compound  symmetry  system  functional  volume [Å³/atom]  measured
silicon  -  -  DFT (LDA)  19.6  volume 20.02 Å³/atom (diffraction)
Mn₃Fe₂RuAs₃  Amm2  +1.6% axial strain in the [100] direction  DFT-PBE  13.7  -
ordered Ga₀.₅Al₀.₅N  P3m1  (0001)-plane biaxial strain: -0.5%  DFT-PBE  11.1  -
Pb2Hf2N3F3  Pmmm  at 16 GPa  r²SCAN+rVV10  13.3  -
cupric oxide  P4₂/mmc  (001)-plane biaxial strain: +1%  DFT (LDA)  10.6  unstrained CuO (C2/c): volume 10.11 Å³/atom (diffraction)
beryllium oxide  P4₂/mnm  (001)-plane biaxial strain: -1%  DFT-PBE  7.2  unstrained BeO (P42/mnm): volume 6.97 Å³/atom (diffraction)
zinc oxide  F4̄3m  -  PW91  12.3  ZnO (P63mc): volume 11.90 Å³/atom (298 K, diffraction)
SnBiSbSe₄  R3m  -  r²SCAN+rVV10  27.9  -
HfWO₄  P2₁/c  -0.5% axial strain in the [010] direction  DFT (LDA)  11.6  -
high quartz (silica)  -  -  PBEsol+D3(BJ)  13.6  volume 13.23 Å³/atom (diffraction)
pseudocubic cadmium indium selenide  -  -  DFT-r2SCAN  29.3  -
ordered Cd₀.₂₅Hg₀.₅Zn₀.₂₅S  Amm2  (100)-plane biaxial strain: +1.5%  DFT-PBEsol  24.0  -
CoPt  Pm3̄m  -  LAK  14.5  CoPt (P4/mmm): volume 13.34 Å³/atom (diffraction)
Mn2Ni4InSb  R-3m  +0.5% biaxial strain in the (0001) plane  DFT-PBE  14.0  -
shandite Ni₃Sn₂S₂  -  (112̄0)-plane biaxial strain: +1%  vdW-DF2  20.1  unstrained Ni3Sn2S2 (R-3m): volume 16.25 Å³/atom (diffraction)
1T-hafnium diselenide  -  (0001)-plane biaxial strain: -1.5%  PET-OMat-S+D3(BJ) (machine-learned potential)  23.7  -
ordered In₀.₅GaAl₀.₅S₃  R3  -  DFT-PBEsol  18.6  -
CdIn  R3̄m  -  DFT-PBE  25.3  -
nonacobalt octasulfide  Fm3̄m  (110)-plane biaxial strain: -0.75%  DFT-PBEsol  13.1  unstrained Co9S8 (Fm-3m): volume 14.39 Å³/atom (diffraction)
Ba3HfTi2O9  Cmm2  -  SevenNet-0+D3(BJ) (machine-learned potential)  13.6  -
MnAu2  I4/mmm  at 10 GPa  CHGNet 0.3.0 (machine-learned potential)  15.9  -
Rb₆Cr₂O₇  P2₁/c  -  PBE+U  21.5  -
B20 iron monosilicide  -  (111)-plane biaxial strain: -1%  r²SCAN+rVV10  10.5  -
Cu3Au-type MnNi₃  -  -  CHGNet 0.3.0 (machine-learned potential)  11.2  volume 11.60 Å³/atom (diffraction)